Simulation summary

Within MACE-MPA-0 (machine-learned potential), Hf₂S (P6₃/mmc) (-0.75% biaxial strain in the (0001) plane) is found to have a frequency of the lowest Γ-point optical mode (negative values denote imaginary frequencies) of 59.20 cm⁻¹.

Within PBEsol, tetragonal PtS is found to have a cell volume per atom of 18.3 Å3/atom. As measured, it has a volume of 18.36 Å³/atom (diffraction).

Within TASK, Ba₅Sb₂OS (P4/mmm) is found to have an average electron effective mass of 0.31 m₀.

BaRh2Sb (R-3m) was studied in r2SCAN, where its DOS within ~0.2 eV of E_F equals 0.403 states/eV per atom, its mean Fermi velocity ⟨v_F⟩ equals 4.308 10⁵ m/s, its Drude ħω_p (rms average over x, y and z) equals 3.497 eV, its ω_p (basal plane) equals 4.153 eV, its Drude ħω_p (c-axis component) equals 1.478 eV and its ρ_0λ averaged over transport directions equals 22.83 10⁻¹⁶ Ω m².

Within HSE06, CuAlTe₂ (R3m) (+4.5% uniaxial strain along [1-100]) is found to have a frequency of the lowest Γ-point optical mode (negative values denote imaginary frequencies) of 41.34 cm⁻¹.

macedonite (PbTiO₃) was studied in PET-OMAD-S (machine-learned potential), where its cell volume per atom equals 12.6 Å3/atom. Experimentally, PbTiO3 (P4mm) has a volume of 12.67 Å³/atom (158 K, diffraction).

Within PET-OMAD-S (machine-learned potential), InGa₂As₃ (C2/m) is found to have an E_f of -0.13 eV/atom.

SrCd₂O₃ (Immm) was studied in PBEsol (remark: without LO-TO splitting), where its highest optical phonon frequency at Γ equals 553 cm⁻¹.

YCoSi (P4/nmm) was studied in SevenNet-0 (machine-learned potential), where its cell volume per atom equals 17.8 Å3/atom.

ordered Zn₀.₂₅Cd₀.₇₅Te (I4̄2m) was studied in r2SCAN (remark: without LO-TO splitting), where its highest optical phonon frequency at Γ equals 168 cm⁻¹.

tetragonal GeO₂ (-2% uniaxial strain along [110]) was studied in LDA, where its energy difference ΔE with respect to the unstrained lattice equals 5.507 meV per atom and its uniaxial stress (tension positive) equals -9.850 GPa.

Within HSE06, BaSrScSbO₆ (Cm) is found to have a calculated smallest valence-to-conduction band gap at the same k-point of 5.528 eV.

Ba₂HfSe₄ (I4/mmm) was studied in PET-OMAD-S+D3(BJ) (machine-learned potential), where its cell volume per atom equals 29.2 Å3/atom.

YPtSn (P6₃mc) was studied in PBEsol, where its cell volume per atom equals 21.5 Å3/atom.

ZrCo3Al2 (P4/mmm) was studied in PBEsol, where its cell volume per atom equals 12.6 Å3/atom.

ordered Mg₀.₅Zn₀.₅S₀.₅Se₀.₅ (R3m) (at 1.5 GPa) was studied in HISS, where its calculated E_gap equals 3.27 eV.

Hf2PtSi2 (Immm) was studied in LDA, where its DOS within ~0.2 eV of E_F equals 0.491 states/eV per atom.

LiGeP (R3m) was studied in PBEsol, where its frequency of the lowest Γ-point optical mode (negative values denote imaginary frequencies) equals 171.4 cm⁻¹ and its κ_ph ∥ c at 300 K equals 1.897 W/mK.

Within SevenNet-l3i5 (machine-learned potential), ScTaB₄ (Immm) is found to have a Hill-averaged shear modulus G_H of 156.5 GPa, an E_VRH of 384.9 GPa, a Poisson's ratio (Voigt–Reuss–Hill average) of 0.230, an aggregate compressional wave velocity V_P of 7.517 km/s, a S-wave velocity of the polycrystalline material of 4.452 km/s and a Debye temperature from elastic constants of 694.8 K.

Within B1WC, YOF (F4̄3m) (on the lattice of LaOF) (remark: without LO-TO splitting) is found to have a highest optical phonon frequency at Γ of 323 cm⁻¹.

Mo2IrRh (P4/mmm) (+2.4% biaxial strain in the (001) plane) was studied in HSE06 (remark: doubtful: differences from other cells or methods may come from unequal k-meshes, smearings or other settings), where its frequency of the lowest Γ-point optical mode (negative values denote imaginary frequencies) equals 121.7 cm⁻¹.

Within r2SCAN, PbTe (P6₃/mmc) (-2.4% biaxial strain in the (11-20) plane) is found to have a frequency of the lowest Γ-point optical mode (negative values denote imaginary frequencies) of 22.56 cm⁻¹.

rhombohedral BaBiO₃ (+1.6% uniaxial strain along [0001], other dimensions held) was studied in PBEsol, where its energy difference ΔE with respect to the unstrained lattice equals 2.130 meV per atom and its uniaxial stress (tension positive) equals 2.551 GPa.

Within PET-MAD-S 1.6 (machine-learned potential), MgZn3Se2Te2 (P3m1) is found to have an E_f of -0.80 eV/atom.